Simulation summary

1. Cd₃Al₂O₆ (R3m, #160): DFT (PBEsol) mean atomic volume 12.5 A^3/atom
2. Bi₂S₃ (Pnma, #62): PBE+D3(BJ) mean atomic volume 24.2 A^3/atom [experimental value: volume 24.91 Å³/atom (diffraction)]
3. Rb4TiPtF12 (P-3m1): DFT (PBEsol) mean atomic volume 16.1 A^3/atom
4. Al, at p = 8 GPa: r2SCAN meta-GGA mean atomic volume 14.8 A^3/atom [experimental value: Al (Fm-3m) at ambient pressure: volume 16.41 Å³/atom (diffraction)]